First-principles data

1. Li3PrBi2 in P-3m1: r2SCAN volume 24.0 Å³/atom; vs observed: volume 23.38 Å³/atom (200 K, diffraction)
2. ScFeSi in I4/mmm: r2SCAN plasma frequency 3.20 eV, rms Fermi velocity 3.20 ×10⁵ m/s, resistivity times mean free path 16.2 ×10⁻¹⁶ Ω m², lowest plasma frequency 3.16 eV, highest plasma frequency 3.26 eV, resistivity times mean free path along best axis 16.2 ×10⁻¹⁶ Ω m²
3. K2Co2(SO4)3 in P212121: r2SCAN+U mean Bader basin volume (K) 19.7 Å³, mean Bader basin volume (Co) 9.2 Å³, mean Bader basin volume (S) 3.4 Å³, mean Bader basin volume (O) 14.8 Å³
4. K3PuSi2O7 in Cmcm: r2SCAN+U magnetisation 0.28 T
5. (CNS3Br)(AsF6) in P-1: r2SCAN with spin–orbit coupling valence spin splitting 0.00 meV, valence spin splitting coefficient α 0.00 eV Å, conduction spin splitting 0.00 meV, conduction spin splitting coefficient α 0.00 eV Å
6. Cs6AuH3F2 in C2/m: r2SCAN+rVV10 shifted to the HSE06 gap refractive index at long wavelengths 1.80, electronic permittivity 3.24, refractive index at 589 nm 1.89, birefringence at long wavelengths 0.008, birefringence at 589 nm 0.029, Abbe number 9.6
7. BaMnCl5 in Cc: r2SCAN+U+rVV10 Neel temperature 37 K, mean field temperature 94 K, Curie Weiss temperature -79 K, magnon bandwidth 13 meV, fastest magnon speed 9.5 km/s, slowest magnon speed 1.9 km/s
8. CsZnScTe3 in Cmcm: r2SCAN+rVV10 shifted to the HSE06 gap calculated onset above band gap 0.09 eV, onset of direct absorption at 10 per μm 2.45 eV, direct absorption at 589 nm 2.6 per μm, efficiency of an ideal solar cell 0.5 μm thick by direct absorption 25.0 %
9. La2Co3Ru in Cm: r2SCAN states at the Fermi level per eV per atom of its element (La 5d) 0.42, states at the Fermi level per eV per atom of its element (La 4f) 0.089, states at the Fermi level per eV per atom of its element (Co 3d) 0.70, states at the Fermi level per eV per atom of its element (Ru 4d) 0.61
10. Ta2NbSb in P42/mmc: r2SCAN interband ε2 (0.5 eV) 81, interband ε2 (0.75 eV) 55, interband ε2 (1 eV) 39, interband ε2 (1.25 eV) 32, interband ε2 (1.5 eV) 32, interband ε2 (2 eV) 24
11. C11H7N in P21: r2SCAN+rVV10 shifted to the HSE06 gap refractive index at 589 nm (along a) 1.76, refractive index at 589 nm (along b) 2.10, refractive index at 589 nm (perpendicular to the ab plane) 2.21
12. Rb3SbO4 in I-42m: r2SCAN+rVV10 nearest neighbours (Sb–O) 1.89 Å, nearest neighbours (Rb–O) 2.74 Å
13. KMo3S3 in P63/m: r2SCAN electrons per atom (filled shells, K 3p) 6.0, band centre from the Fermi level (filled shells, K 3p) -15.18 eV, electrons per atom (filled shells, Mo 4d) 5.1, band centre from the Fermi level (filled shells, Mo 4d) -3.41 eV, electrons per atom (filled shells, S 3p) 4.7, band centre from the Fermi level (filled shells, S 3p) -4.47 eV
14. Cu2HgSiSeS3 in Cm: r2SCAN electron density of states mass 0.17 m_e, effective density of conduction states at 300 K 1.7e+18 per cm³, distance to the next conduction band 1.57 eV, hole mass 0.90 m_e, hole density of states mass 1.8 m_e, effective density of valence states at 300 K 5.9e+19 per cm³
15. Sc3Pt4 in R-3: r2SCAN permittivity at 633 nm (ε1) -2.5, permittivity at 633 nm (ε2) 19
16. TaCoPd in Cmcm: r2SCAN reflectance (450 nm) 52 %, reflectance (550 nm) 53 %, reflectance (633 nm) 55 %, reflectance (650 nm) 55 %
17. La4P2SeCl in P2/m: r2SCAN+rVV10 mean Bader charge (La) 1.55 e, mean Bader charge (P) -1.91 e, mean Bader charge (Se) -1.46 e, mean Bader charge (Cl) -0.93 e
18. PaSb2 in P4/nmm: r2SCAN+rVV10 elastic constant (C11) 139 GPa, elastic constant (C12) 74.6 GPa, elastic constant (C13) 48.6 GPa, elastic constant (C33) 133 GPa, elastic constant (C44) 40.9 GPa, elastic constant (C66) 79.3 GPa
19. Co5B16 in Pmma: r2SCAN (remark: metallic, and in good metals electrons carry most of the heat) bulk over shear modulus 1.47, longitudinal sound speed 10.1 km/s, transverse sound speed 6.01 km/s, mean sound speed 6.65 km/s, Debye temperature 1028 K, minimum lattice thermal conductivity 3.3 W/(m K)
20. Cd2NpI8 in C2/m: r2SCAN+rVV10 energy of formation -0.82 eV/atom
21. Y8PtIn2 in C2/m: r2SCAN states at Fermi level with spin-orbit coupling 0.86 per eV per atom
22. C30H22Co2N4O10 in P-1: HSE06 calculated least direct gap 3.25 eV
23. TaV4Al3 in Pmmm: r2SCAN energy of formation -0.22 eV/atom
24. Cu2GaAlO2(AsO4)2 in P21: r2SCAN+U net moment 0.00 μB/atom